Within DFT-r2SCAN, InAgTe$_2$O$_8$ (C2/m) is found to have a volume per atom of 16 Å^3/atom. Within SevenNet-0+D3(BJ) (machine-learned potential), AlIn$_2$AsSb$_2$ (Imm2) is found to have a volume per atom of 31 Å^3/atom. Within MS-PBEl, Al$_4$NbTi (Amm2) is found to have a volume per atom of 16 Å^3/atom. Zn$_3$Zr$_4$Ta (P4/mmm) was studied in DFT-r2SCAN, where its volume per atom equals 19 Å^3/atom. TiGeN$_2$O (Cc) was studied in DFT (LDA), where its volume per atom equals 15 Å^3/atom. HgCd$_2$S$_2$Te (Imm2) (biaxial ε$_∥$ = +1.5%, (010) plane) was studied in DFT-PBEsol, where its volume per atom equals 28 Å^3/atom. CsCl-type InRh was studied in DFT-PBEsol, where its volume per atom equals 16 Å^3/atom. Experiment gives InRh (Pm-3m) a volume of 16.32 Å³/atom (diffraction). Within DFT-PBEsol, Ga$_3$Al$_2$N$_4$P (Imm2) is found to have a volume per atom of 13 Å^3/atom. Within DFT-PBEsol, AuSr$_2$P (R$\bar{3}$m) is found to have a volume per atom of 30 Å^3/atom. ordered Mg$_{0.25}$Cd$_{0.75}$S (P3m1) (-1.5% strain applied along the [0001] axis) was studied in DFT-PBEsol, where its volume per atom equals 24 Å^3/atom. Nb6IrPt (Pm-3) was studied in vdW-DF-cx, where its volume per atom equals 17 Å^3/atom. Within DFT-HSE06, Mo$_2$N (dimolybdenum nitride) (R$\bar{3}$m) is found to have a volume per atom of 12 Å^3/atom. Measurements on Mo2N (I41/amd) find a volume of 11.76 Å³/atom (diffraction). Within DFT-r2SCAN, ZnCu$_3$ (I4/mmm) is found to have a volume per atom of 12 Å^3/atom. Rb$_2$SiP$_2$ (Ibam) was studied in DFT-PBEsol, where its volume per atom equals 29 Å^3/atom. Bi$_2$OS$_2$ (P4/nmm) (biaxial ε$_∥$ = -1.5%, (110) plane) was studied in MACE-MPA-0+D3(BJ) (machine-learned potential), where its volume per atom equals 21 Å^3/atom. ZnRuNb$_2$ (P4/mmm) was studied in DFT-PBEsol, where its volume per atom equals 16 Å^3/atom. Within mBEEF, ordered IrBiTe$_{0.25}$Se$_{0.75}$ (R3) is found to have a volume per atom of 21 Å^3/atom. isoferroplatinum (Pt$_3$Fe) was studied in DFT-r2SCAN (remark: not the ground state), where its volume per atom equals 15 Å^3/atom. In the lab, it shows a volume of 14.42 Å³/atom (diffraction). Tl$_2$FrCl$_3$ (I4/mmm) was studied in r²SCAN+SOC, where its volume per atom equals 38 Å^3/atom. Pt$_2$B (P6$_3$/mmc) was studied in DFT (LDA), where its volume per atom equals 12 Å^3/atom. Within PET-OMat-S (machine-learned potential), Na2MnSnI6 (R3) is found to have a volume per atom of 38 Å^3/atom. Within DFT-r2SCAN, chalcopyrite CuAlS2 (I-42d) (+3% uniaxial strain along [001]) is found to have a volume per atom of 18 Å^3/atom. Experimentally, unstrained CuAlS2 (I-42d) has a volume of 18.57 Å³/atom (diffraction). Within PET-OMat-S (machine-learned potential), AlCuNiZr (P$\bar{6}$m2) is found to have a volume per atom of 15 Å^3/atom. Within MACE-MPA-0 (machine-learned potential), FeSi (iron monosilicide) (P6/mmm) is found to have a volume per atom of 13 Å^3/atom. NiHf (P4/nmm) was studied in HISS, where its volume per atom equals 16 Å^3/atom. InGaNAs (Pmn2$_1$) was studied in DFT-PBEsol, where its volume per atom equals 19 Å^3/atom. Within PET-OMAD-S (machine-learned potential), rhombohedral aluminum carbide (biaxial ε$_∥$ = +0.75%, (11$\bar{2}$0) plane) is found to have a volume per atom of 12 Å^3/atom. In the lab, unstrained Al4C3 (R-3m) shows a volume of 11.42 Å³/atom (diffraction). Within DFT-HSE06, ZnPdHf$_4$ (Cmmm) is found to have a volume per atom of 20 Å^3/atom. ordered BeSe$_{0.25}$Te$_{0.75}$ (P$\bar{4}$m2) (2 GPa) was studied in DFT-r2SCAN, where its volume per atom equals 21 Å^3/atom. Within DFT-PBEsol, ZrYF$_6$ (Fm$\bar{3}$m) is found to have a volume per atom of 19 Å^3/atom. Within PET-MAD-S 1.6 (machine-learned potential), ordered Si$_{0.5}$Ge$_{0.5}$ (P6$_3$mc) is found to have a volume per atom of 21 Å^3/atom. KAlO$_2$ (potassium aluminate) (P6$_3$/mmc) was studied in DFT (LDA), where its volume per atom equals 11 Å^3/atom. When KAlO2 (Pbca) is measured, the volume is 14.35 Å³/atom (300 K, diffraction).